Simulation summary

At the PET-MAD-S 1.6 (machine-learned potential) level, Hf2TaC3 in #139 shows an elastic stiffness constant C44 of 129.2 GPa, a ν_H of 0.214, an aggregate compressional wave velocity V_P of 5.833 km/s, a v_t (polycrystal) of 3.518 km/s and a θ_D from elastic constants of 506.6 K.
At the PET-OMAD-S (machine-learned potential) level, ordered CdS0.75Te0.25 in #166 shows an elastic stiffness constant C44 of 35.72 GPa, a ν_H of 0.319, an aggregate compressional wave velocity V_P of 4.110 km/s, a v_t (polycrystal) of 2.121 km/s and a θ_D from elastic constants of 254.7 K.
According to SevenNet-l3i5+D3(BJ) (machine-learned potential), yttrium indate (YInO3) in #155 has an elastic stiffness constant C44 of 56.66 GPa, a ν_H of 0.331, an aggregate compressional wave velocity V_P of 6.052 km/s, a v_t (polycrystal) of 3.042 km/s and a θ_D from elastic constants of 422.6 K.
According to PET-OMat-S (machine-learned potential), Pb3C2Ge in #156 has an elastic stiffness constant C44 of 18.80 GPa.
According to PET-OMat-S (machine-learned potential), Li6CoBi2 in #189 has an elastic stiffness constant C44 of 7.32 GPa, a ν_H of 0.262, an aggregate compressional wave velocity V_P of 2.974 km/s, a v_t (polycrystal) of 1.688 km/s and a θ_D from elastic constants of 207.5 K.
According to AM05, TiRu in #221 (on the lattice of HfRu) has an elastic stiffness constant C44 of 53.86 GPa, a ν_H of 0.231, an aggregate compressional wave velocity V_P of 5.274 km/s, a v_t (polycrystal) of 3.119 km/s and a θ_D from elastic constants of 405.2 K.
According to MACE-MPA-0 (machine-learned potential), wurtzite ZnS in P63mc has an elastic stiffness constant C44 of 26.19 GPa. In experiments on it, the C44 is 28.6 GPa.
According to SevenNet-l3i5 (machine-learned potential), CoZn5O6 in P3m1 has an elastic stiffness constant C44 of 32.48 GPa, a ν_H of 0.372, an aggregate compressional wave velocity V_P of 5.739 km/s, a v_t (polycrystal) of 2.587 km/s and a θ_D from elastic constants of 375.2 K.
At the LDA level, W in Im-3m shows an elastic stiffness constant C44 of 150.2 GPa, a ν_H of 0.296, an aggregate compressional wave velocity V_P of 5.246 km/s, a v_t (polycrystal) of 2.822 km/s and a θ_D from elastic constants of 377.4 K. As measured, it has a C44 of 157 GPa (bcc, single crystal), a Poisson's ratio of 0.28 (polycrystal, 295 K), a longitudinal speed of sound of 5.41 km/s (bulk (plate) velocity, drawn), a transverse speed of sound of 2890 m/s, or 2.89 km/s (298 K, annealed) and a Debye temperature of 310 K (bcc, mean value).
At the PBE level, fcc ruthenium metal shows an elastic stiffness constant C44 of 248.4 GPa, a ν_H of 0.248, an aggregate compressional wave velocity V_P of 6.787 km/s, a v_t (polycrystal) of 3.930 km/s and a θ_D from elastic constants of 541.2 K. Experimentally, Ru (P63/mmc) has a transverse speed of sound of 3668 m/s (polycrystal, 293 K) and a Debye temperature of 600 K (0 K). Experimentally, Ru (hcp, P63/mmc) has a Poisson's ratio of 0.25 (298 K, annealed) and a longitudinal speed of sound of 6530 m/s (293 K).
At the PET-OMAD-S (machine-learned potential) level, TaVN in P3m1 shows an elastic stiffness constant C44 of 71.84 GPa, a ν_H of 0.330, an aggregate compressional wave velocity V_P of 5.677 km/s, a v_t (polycrystal) of 2.857 km/s and a θ_D from elastic constants of 419.7 K.
According to SevenNet-0 (machine-learned potential), LiAgF2 in #166 has an elastic stiffness constant C44 of 0.39 GPa and a ν_H of 0.396.
At the MACE-MPA-0 (machine-learned potential) level, Ca2TiSnO6 in #123 shows an elastic stiffness constant C44 of 82.16 GPa.
At the MACE-MPA-0 (machine-learned potential) level, Sc2O2Se in #139 shows an elastic stiffness constant C44 of 4.15 GPa and a ν_H of 0.342.
According to SevenNet-0 (machine-learned potential), InGaSn2O6 in R3 has an elastic stiffness constant C44 of 45.46 GPa, a ν_H of 0.353, an aggregate compressional wave velocity V_P of 5.515 km/s, a v_t (polycrystal) of 2.625 km/s and a θ_D from elastic constants of 373.3 K.
At the PBEsol level, LuScAl2O6 in #225 shows an elastic stiffness constant C44 of 139.3 GPa.